Compound	Space group	System	Theory	Result	measured
Co2Rh	Pnma	-	DFT (r2SCAN)	elastic shear modulus 71 GPa; Young's modulus 193 GPa	-
SnMgK2	P6_3/mmc, No. 194	-	DFT (r2SCAN)	B0 15 GPa	-
Al3Ni2	I4/mmm, No. 139	-	DFT (r2SCAN)	magnetic moment per atom 0.0 μB/atom	-
FeCoNiCuO4	P4/nmm, No. 129	-	r2SCAN+U	maximum local magnetic moment 3.61 μ_B; magnetization 0.00 T; Fermi-level spin polarization magnitude 0.00 %; FM stabilisation energy against the most favourable competing order -48 meV per magnetic atom	-
Cu9Si12CO32F6	P-1, No. 2	-	r2SCAN+U+rVV10	ρ 3.41 g cm⁻³; energy relative to the most stable decomposition products 22 meV atom⁻¹	-
BiGa2CaAs	P2_1/m, No. 11	-	r2SCAN+rVV10	ρ 5.95 g cm⁻³; energy relative to the most stable decomposition products 45 meV atom⁻¹; crystal binding energy relative to isolated atoms 3.32 eV per atom; D(EF) 0.01 per eV per atom	-
Be2MgO3	P6_1, No. 169	-	DFT (r2SCAN)	E_f -2.9 eV per atom	-
PrGaAl	P-6m2	-	DFT (r2SCAN)	E_f -0.7 eV per atom	-
V3Na2O7	C2/m, No. 12	-	hybrid DFT (HSE06)	theoretical minimum direct band gap 2.44 eV	-
Al2ZnSe4	P-3m1, No. 164	-	DFT (r2SCAN)	elastic shear modulus 26 GPa; Young's modulus 65 GPa	-
Sc2Pd5Bi3	R-3m	-	r2SCAN+rVV10	theoretical band-gap energy 0.0 eV	-
VTiO4	Cmmm, No. 65	-	HSE06, on the structure from r2SCAN+U, of the electrons alone, at long wavelengths	optical refractive index 2.612; optical anisotropy Δn 0.127	-
Sn3O5	P2/m, No. 10	-	r2SCAN+rVV10	mean atomic volume 14 Å3/atom	-
V5Si3	C2/m, No. 12	spin-paired calculation	DFT (r2SCAN)	mean atomic volume 13 Å3/atom	V5Si3 (I4/mcm): volume 13.21 Å³/atom (diffraction)
AgCu2Ir	Fm-3m, No. 225	-	DFT (r2SCAN)	E_f 0.3 eV per atom	-
TiPd2TlO5	Imma, No. 74	-	DFT (r2SCAN)	magnetic moment per atom 0.0 μB/atom	-
AlGaTeS	P6_3mc, No. 186	-	r2SCAN+rVV10	E_f -0.6 eV per atom	-
FeGa2S5	Pmn21	-	HSE06+D3	mean atomic volume 20 Å3/atom	-
V3BC2	Pmma, No. 51	-	DFT (r2SCAN)	E_f -0.7 eV per atom	-
AlGa2InO6	P2_1/c, No. 14	-	r2SCAN+rVV10	ρ 5.70 g cm⁻³; energy relative to the most stable decomposition products 23 meV atom⁻¹; crystal binding energy relative to isolated atoms 5.33 eV per atom	-
Cs3Sb2Br9	P-3m1	-	HSEsol	E_f -1.3 eV per atom	-
TiCoN	P4/nmm, No. 129	-	DFT (r2SCAN)	ρ 6.56 g cm⁻³; crystal binding energy relative to isolated atoms 5.94 eV per atom; D(EF) 0.408 per eV per atom	-
Fe3NiO5F	P2, No. 3	-	r2SCAN+U	E_f -1.7 eV per atom	-
ScSb	P63/mmc	-	DFT (r2SCAN)	magnetic moment per atom 0.0 μB/atom	-
TiCuBiO4	P3, No. 143	-	r2SCAN+rVV10	magnetic moment per atom 0.0 μB/atom	-
MnF3	C2/c, No. 15	-	r2SCAN+U	theoretical minimum direct band gap 0.73 eV	-
CuCdAlS3	Cm	-	DFT (r2SCAN)	ρ 4.05 g cm⁻³; energy relative to the most stable decomposition products 28 meV atom⁻¹; crystal binding energy relative to isolated atoms 3.79 eV per atom	-
Mg3Sb2S	P-6m2	-	rev-vdW-DF2	ρ 3.35 g cm⁻³; D(EF) 0.286 per eV per atom	-
Y2CoTi2N5	C2/m	-	DFT (r2SCAN)	magnetic moment per atom 0.2 μB/atom	-
AgCaTe2	P6_3/mmc, No. 194	-	DFT (r2SCAN)	ρ 5.58 g cm⁻³; energy relative to the most stable decomposition products 249 meV atom⁻¹; crystal binding energy relative to isolated atoms 3.13 eV per atom; D(EF) 0.04 per eV per atom	-
Hf2MnIr	Fm-3m	-	DFT (r2SCAN)	B0 203 GPa	-
MnSb2Se5	P1, No. 1	-	r2SCAN+rVV10	ρ 5.61 g cm⁻³; energy relative to the most stable decomposition products 25 meV atom⁻¹; crystal binding energy relative to isolated atoms 3.23 eV per atom; D(EF) 0.10 per eV per atom	-